DFT-PBEsol predicts that In3Al2AsSb4 (R3m) has a lowest optical phonon at the zone centre (negative if imaginary) of 27.44 cm⁻¹. DFT-r2SCAN predicts that Ga2AsSb (P-4m2) (biaxial ε∥ = +1.5%, (001) plane) has a strain normal to the (001) plane of -1.314 %. WC gives Ca5Se4Te (I4/m) (remark: doubtful: it includes the strain energy of another functional's geometry) a formation energy of -2.0 eV/atom. DFT-PBEsol gives RbCuZnSe2 (Cmme) (remark: doubtful) a hole mass (harmonic mean over directions) of 1.020 m_e. DFT-PBEsol predicts that Cs3AuO (cesium gold oxide) (Pm-3m) has a volume of 38 Å³/atom. In experiments on Cs3AuO (P63/mmc), the volume is 37.49 Å³/atom (diffraction). PET-OMat-S (machine-learned potential) gives AcZn2PAs4 (I-42m) a volume of 24 Å³/atom. DFT-PBEsol predicts that Mg3Cd4S5Se2 (R3m) has a formation energy of -0.9 eV/atom. SCAN+rVV10 gives BaBi2O4 (barium bismuth oxide) (Cmcm) (remark: doubtful: it includes the strain energy of another functional's geometry) a formation energy of -1.7 eV/atom. RPA@r2SCAN predicts that Ru3Ge2 (ruthenium germanide) (P-3m1) (remark: doubtful: it includes the strain energy of another functional's geometry) has a formation energy of 0.1 eV/atom. DFT-PBEsol gives LiAlSe2 (lithium aluminum selenide) (P-4m2) (remark: doubtful) a hole mass (harmonic mean over directions) of 0.958 m_e. DFT-PBEsol gives PdAl4Si (I41/amd) (remark: without LO-TO splitting) a highest zone-center phonon of 362 cm-1. DFT-PBEsol predicts that CuIn2 intermetallic (Fm-3m) has a density of states within about 0.2 eV of the Fermi level of 0.333 states/eV per atom, a mean Fermi velocity of 12.83 10⁵ m/s, a Drude plasma energy (mean over directions) of 8.506 eV and a resistivity times mean free path, ρλ (mean over directions) of 8.914 10⁻¹⁶ Ω m². r2SCAN-L predicts that RbMgSbI6 (P312) has a volume of 45 Å³/atom. PET-OMat-S (machine-learned potential) predicts that LiYS2 (lithium yttrium sulfide) (I41/amd) has a volume of 21 Å³/atom. r2SCAN+rVV10 predicts that CaAuC2 (Amm2) has a volume of 15 Å³/atom. DFT-r2SCAN predicts that Ba3In2As3P (C2) has a lowest optical phonon at the zone centre (negative if imaginary) of 40.26 cm⁻¹. TPSS predicts that LuBiO3 (lutetium bismuth oxide) (R-3) (under 8 GPa) has a computed smallest direct gap of 2.602 eV. DFT-PBEsol gives InGa2Al2As5 (indium gallium aluminum arsenide) (I-4m2) (remark: doubtful) a static dielectric constant of 15. DFT-r2SCAN gives Sc2Ni2Sn (Cmmm) a density of states within about 0.2 eV of the Fermi level of 0.610 states/eV per atom. DFT (LDA) predicts that MgHg3S4 (P-43m) (remark: without LO-TO splitting) has a highest zone-center phonon of 339 cm-1. DFT-r2SCAN gives SnGe5Pb2 (R3m) a density of 6.382 g/cm³, a mean distance to the nearest neighbour of 2.588 Å, a lattice constant a of 3.997 Å, a lattice constant c of 50.55 Å and a mean distance from the Pb site to its 4 nearest neighbours of 3.189 Å. DFT-r2SCAN gives Lu5C (lutetium carbide) (R-3m) a formation energy of -0.2 eV/atom. DFT-r2SCAN predicts that hexagonal Ga2S3 (biaxial ε∥ = -1%, (0001) plane) (remark: without LO-TO splitting) has a highest zone-center phonon of 408 cm-1. As measured, unstrained Ga2S3 (Cc) has a highest zone-centre phonon of 407 cm⁻¹ (powder, Raman scattering). PET-OMAD-S (machine-learned potential) gives SrLuAuS3 (strontium lutetium gold sulfide) (Cmcm) a volume of 22 Å³/atom.